{"compound": "Ga3 Mn1 Ru4", "space_group": "Im-3m", "system": "(110)-oriented surface", "method": "RPBE", "adsorption energy of atomic nitrogen at the GGA-RPBE level [eV]": -0.86}
{"compound": "O5 Sc2 Te1", "space_group": "P21/c", "method": "r2SCAN meta-GGA", "shear modulus [GPa]": 53, "modulus of elasticity [GPa]": 133}
{"compound": "Se4 Sm2 Sr1", "space_group": "I-42d", "system": "(100)-oriented surface", "method": "r²SCAN+rVV10", "surface energy σ [J/m²]": 0.8}
{"compound": "In9 Ni2 Rb1", "space_group": "P6/mmm", "method": "r²SCAN+rVV10", "shear modulus [GPa]": 27, "modulus of elasticity [GPa]": 70}
{"compound": "Fe1 Ni1 O12 V4", "space_group": "C2", "system": "(100)-oriented surface", "method": "r2SCAN meta-GGA", "surface energy σ [J/m²]": 0.6}
{"compound": "alpha-Ga4GeO8", "method": "r²SCANh", "calculated minimum direct band gap [eV]": 4.12, "calculated Eg^SOC [eV]": 4.10, "theoretical density [g/cm3]": 5.70, "energy above the lowest-energy combination of other phases [meV atom⁻¹]": 2}
{"compound": "Ni4 O9 Ta2", "space_group": "P-3c1", "method": "r²SCAN+U", "shear modulus [GPa]": 77, "modulus of elasticity [GPa]": 204}
{"compound": "Co1 Y1 Zn11", "space_group": "C2/m", "method": "r²SCAN+rVV10", "shear modulus [GPa]": 53, "modulus of elasticity [GPa]": 135}
{"compound": "Zn3MoN4", "space_group": "Pmn21", "method": "r²SCAN+rVV10", "atomic volume [Å³/atom]": 12, "experiment": "volume 12.33 Å³/atom (295 K, diffraction)"}
{"compound": "ZnNiGe2O6", "space_group": "C2/c", "system": "start: r²SCAN", "method": "DFT (r²SCAN)", "r²SCAN bandgap before the G₀W₀ correction [eV]": 2.17}
{"compound": "Bi11 Ga1 In20 Se48", "space_group": "F222", "method": "HSEsol", "formation energy from the elements [eV atom⁻¹]": -0.5}
{"compound": "CdZn7O8", "space_group": "P3m1", "method": "r2SCAN meta-GGA", "shear modulus [GPa]": 37, "modulus of elasticity [GPa]": 102}
{"compound": "Hf1 N3 Y2", "space_group": "Immm", "method": "r2SCAN meta-GGA", "formation energy from the elements [eV atom⁻¹]": -2.0}
{"compound": "Al1 Cu1 Hg2 Se4", "space_group": "I-4", "method": "HSE06 hybrid DFT", "formation energy from the elements [eV atom⁻¹]": -0.6}
{"compound": "monoclinic NiP2", "method": "the study of doping limits (r²SCAN, against HSE06's band edges)", "depth of the n-type pinning level below the bottom of the conduction band [eV]": -1.16, "p-type pinning level E_pin − E_VBM [eV]": -0.78, "lower of the n-type and p-type doping limits [eV]": -1.16}
{"compound": "Al4 C6 Hf1 Zr2", "space_group": "R-3m", "method": "r2SCAN meta-GGA", "magnetic moment [μ_B/atom]": 0.0}